Computed values

Hg2Pt in P4/mmm, #123 by vdW-DF2 → a 5.046 Å, c 3.110 Å; vs measured: a = 4.675, c = 2.918 Å (Hg2Pt type, tetragonal)
C15 NbCr2 in Fd-3m by PBEsol → heat of formation -0.03 eV/atom; vs measured: formation enthalpy = -20.9 kJ/mol (cubic, 298 K)
Mo4Y2O15 in P2_1/c, #14 by PBE+U → heat of formation -2.52 eV/atom
Cu3SbSe3 in Pnma, #62 by SCAN → a 7.983 Å, b-axis lattice constant 10.610 Å, c 6.791 Å; vs measured: a = 7.981, b = 10.604, c = 6.834 Å (powder, X-ray diffraction, on the paper's own axes)
B1 LiF by PET-MAD (a learned potential that was trained on r2SCAN), at its own relaxed structure and not DFT's → atomic volume 8.0 Å³ per atom; vs measured: volume = 8.17 Å³/atom (diffraction)
tetragonal Fe2B in I4/mcm by PBE0 → atomic volume 9.4 Å³ per atom; vs measured: volume = 9.24 Å³/atom (diffraction)
GdFe3B4O12 in R32, #155 by RPBE → spin moment per Gd atom 6.83 μ_B, spin moment per Fe atom 3.83 μ_B
Au2Zr in I4/mmm, #139 by rVV10 → a 3.624 Å, c 8.946 Å; vs measured: a = 3.53 Å (MoSi2 type)
chalcopyrite CdGeAs2 in I-42d by PBE → sound velocity, longitudinal 4.09 km s⁻¹, transverse sound velocity 2.26 km s⁻¹, Debye temperature θD 250 K; vs measured: longitudinal speed of sound = 3.78 km/s, Debye temperature = 240.9 K (chalcopyrite, calorimetric, extrapolated to 0 K)
bismuthinite (Bi2S3) in Pnma, #62 by vdW-DF2 → heat of formation -0.42 eV/atom; vs measured: formation enthalpy = -143.1 kJ/mol (bismuthinite)
RbClO3 in R3m, #160 by HSE06+D3 → highest zone-centre mode frequency (LO/TO splitting included) 1076 cm^-1
FeSi-type CrSi by rev-vdW-DF2 → atomic volume 12.0 Å³ per atom; vs measured: volume = 12.33 Å³/atom (diffraction)